Simulation summary

Cu3PS2Se2 [Pmn21]
functional: DFT-HSE06
computed bandgap: 1.60 eV

spinel CdSe4Y2, start: r²SCAN
functional: GW (G0W0@r²SCAN)
computed bandgap: 2.03 eV

sulvanite-type Cu3TaTe4
functional: DFT-HSE06
computed bandgap: 1.86 eV

GeO3Sn [R-3]
functional: DFT-HSE06
computed bandgap: 2.81 eV

Ba2O6TeZn [Fm-3m]
functional: DFT-HSE06
computed bandgap: 2.67 eV
experimental value: Ba2O6TeZn (12-layer polytype, R-3m): band gap 3.52 eV (powder, UV-visible absorption)

Ge2LaRh [Cmcm]
functional: DFT-r2SCAN
computed bandgap: 0.00 eV

Al2Ga4O9 [C2/m]
functional: DFT-HSE06
computed bandgap: 4.85 eV

Cu5Na2O14Si4 [P-1]
functional: DFT-HSE06
computed bandgap: 4.04 eV

ordered Hf0.75Ti0.25O2 [P-1]
functional: DFT-HSE06
computed bandgap: 4.59 eV

B7GaO24Sb8Sr24 [P-6m2]
functional: r²SCANh
computed bandgap: 2.90 eV

CdSnO3 [Pnma]
functional: DFT-HSE06
computed bandgap: 2.56 eV
experimental value: band gap 3.0 eV (powder)

BiO22Sr4V6Zr [P1]
functional: DFT-HSE06
computed bandgap: 1.99 eV